When a neutral Ag vacancy (11-fold site) in Ni4Ag3In3 (space group P-3m1) (30-atom cell) is calculated with DFT (PBEsol), the near-Fermi-level density of states (DOS, window half-width ≈ 0.4 eV) is 0.605 states/eV per atom.
When Ta5V3Mo4Os4 (space group P-43m) is calculated with OFR2 (remark: doubtful: it includes the strain energy of another functional's geometry), the ΔH_mix relative to Ta2MoOs (Fm-3m) and V2MoOs (Fm-3m) is 41.73 meV atom⁻¹.
We ran HISS on the Co3Ga2Al2 (0001) surface (space group R-3m) (12.8 Å thick film) (remark: doubtful: it includes the strain energy of another functional's geometry) and found that its surface energy γ is 1.67 J m⁻².
When neutral antisite Ga on the Al sublattice (site 2 of 2) in ordered Ga0.75Al0.25P0.625Sb0.375 (space group R3m) (48-atom supercell, referenced to the pure elements) is calculated with optB88-vdW (remark: doubtful: it includes the strain energy of another functional's geometry), the energy of formation is 0.39 eV.
We ran HSE06 hybrid DFT on a Mo-for-Sn substitution in Ta3Sn (space group Pm-3n) (1 out of 8) and found that its substitutional energy is 0.09 eV.
We ran DFT (PBEsol) on Sr2PdLiAs2 (space group Amm2) and found that its near-Fermi-level density of states (DOS, window half-width ≈ 0.4 eV) is 0.542 states/eV per atom.
When a Ta-for-Se substitution (site 1 of 2) in 3R-gallium monoselenide (x_Ta = 7.14%) is calculated with rev-vdW-DF2, the total spin magnetic moment of the cell is 0.998 Bohr magnetons and the largest local magnetic moment (spin contribution) is 0.635 Bohr magnetons.
When a P-for-O substitution (site 4 of 4) in ordered Sn0.75Ge0.25O2 (space group Pmmm) (1 out of 16) is calculated with r2SCAN meta-GGA (remark: doubtful), the substitutional energy is 6.77 eV.
When the K5AuCl4 (100) surface (space group C2/m) (12.9 Å thick film) is calculated with HSE06 hybrid DFT, the surface energy γ is 0.29 J m⁻².
When a Bi-for-Sn substitution in PtCuZn3Sn2 (space group P63/mmc) (1 out of 12) is calculated with DFT-LDA (remark: doubtful: it includes the strain energy of another functional's geometry), the substitutional energy is 0.92 eV.
When the Rb2K2BeAs2 (11-20) surface (space group R-3m) (11.4 Å thick film) is calculated with DFT (PBEsol), the conduction band minimum below the vacuum level is 2.11 eV.
When the ordered ZnW0.5Mo0.5N2 (11-20) surface (space group P-6m2) (4.3 Å thick film) is calculated with TM, the electron work function is 4.13 eV.
When the Rb2CaCl2I2 (100) surface (space group I4/mmm) (8.0 Å thick film) is calculated with HSE06 hybrid DFT, the conduction band minimum below the vacuum level is 1.54 eV.
We ran DFT (PBEsol) on a (11-20)-cut slab of ordered Ba0.5Sr0.5F (≈9-Å-thick layer, indices in the ordered crystal's lattice basis) and found that its electron work function is 2.22 eV.
When ordered Mg0.4Zn0.3Cd0.3Se0.8Te0.2 (space group Cm) is calculated with DFT (PBEsol), the density is 4.696 g/cm^3, the mean nearest-neighbour (NN) spacing is 2.541 Å, the length of lattice vector a is 34.75 Å, the cell length b is 4.218 Å, the c-axis lattice parameter is 7.337 Å and the conventional-cell β is 93.70 degrees.
When Sb substituting for Se in PdSe2O5 (space group C2/c) (1 in 8) is calculated with r2SCAN+rVV10, the total spin magnetic moment of the cell is 1 Bohr magnetons and the largest local magnetic moment (spin contribution) is 0.265 Bohr magnetons.
When HfPt2S2Se4 (space group C2/m) is calculated with rVV10, the atomic volume is 22.7 Å³ per atom.
We ran BLYP on a Be-for-Sn substitution in IrSn (space group P-3m1) (1 out of 18) (remark: doubtful: it includes the strain energy of another functional's geometry) and found that its substitutional energy is 0.92 eV.
When a (100)-cut slab of NbPd8 (t_film ≈ 8 Å, surface ∥ parent {110}_cubic, outermost Pd → Pt) is calculated with DFT (PBEsol), the mean nearest-neighbour (NN) spacing is 2.674 Å, the z_max − z_min of the atomic positions is 6.783 Å and the shortest interatomic distance between a substituted site and the remainder of the film is 2.653 Å.
We ran PBEsol+DMFT on a neutral Fe vacancy in TiFePt2 (space group P4/mmm) (32-atom cell) and found that its max. long-lived d moment (PM state) is 2.065 Bohr magnetons and its maximum instantaneous local moment of a d shell is 2.467 Bohr magnetons.
We ran r2SCAN meta-GGA on Ga substituting for Al in ScAl2Si (space group P4/mmm) (1 in 16) and found that its substitutional energy is -0.09 eV.
When the silver gallium ditelluride (11-20) surface (space group R3m) (11.1 Å thick film) is calculated with HSE06 hybrid DFT, the computed band gap Eg is 0.89 eV. As measured, bulk AgGaTe2 (I-42d) has a band gap of 1.15 eV.
We ran HSE12s on a neutral Al vacancy in MnAu4Al2 (space group I4/mmm) (28-atom cell) and found that its near-Fermi-level density of states (DOS, window half-width ≈ 0.4 eV) is 0.313 states/eV per atom, its spin polarization ratio near the Fermi energy is -0.90 % and its largest local magnetic moment (spin contribution) is 4.484 Bohr magnetons.
We ran DFT (PBEsol) on a (110)-cut slab of Hf2Au3 (~7 Å thick, outermost Au replaced by Cu) and found that its mean nearest-neighbour (NN) spacing is 2.774 Å, its z_max − z_min of the atomic positions is 4.762 Å and its shortest interatomic distance between a substituted site and the remainder of the film is 2.755 Å.
We ran r2SCAN meta-GGA on ordered Hf0.375Zr0.375Ti0.25N (space group Cm) and found that its near-Fermi-level density of states (DOS, window half-width ≈ 0.4 eV) is 0.359 states/eV per atom.
We ran DFT (PBEsol) on BaSr2Ga2Si2 (space group Immm) and found that its near-Fermi-level density of states (DOS, window half-width ≈ 0.2 eV) is 0.395 states/eV per atom, its Voigt–Reuss–Hill shear modulus is 33.31 GPa, its aggregate Young's modulus Y (VRH) is 80.54 GPa, its Poisson's ratio νH in the Hill approximation is 0.209, its longitudinal wave speed cL in a polycrystal is 4.527 km s⁻¹ and its polycrystalline shear wave velocity is 2.746 km s⁻¹.
When the Ga2AlSb3 (100) surface (space group Cmc21) (13.0 Å thick film) is calculated with DFT (PBEsol), the surface energy γ is 0.48 J m⁻².
We ran DFT (PBEsol) on the MgZrRhIn (110) surface (space group F-43m) (9.3 Å thick film) and found that its electron work function is 3.83 eV.
When neutral antisite Sc on the Ga sublattice (14-fold site) in ScCoGa3 (space group Pm-3m) (30-atom supercell, referenced to the pure elements) is calculated with MACE-MPA-0 (machine-learned potential), the energy of formation is -0.08 eV.
We ran OFR2 on a Hf-for-Y substitution in YPdZn4 (space group F-43m) (1 out of 4) (remark: doubtful: it includes the strain energy of another functional's geometry) and found that its substitutional energy is 0.97 eV.
We ran N12 on an Al-for-Mg substitution in ordered Mg0.2Cd0.4Hg0.4S (space group I-4m2) (1 out of 5) (remark: doubtful: it includes the strain energy of another functional's geometry) and found that its substitutional energy is 0.95 eV.
When Ag3AuS2 (space group Ibam) is calculated with r2SCAN meta-GGA (remark: doubtful: it relaxed to a cell whose proportions differ from the given one's by over 8%), the computed band gap Eg is 1.07 eV.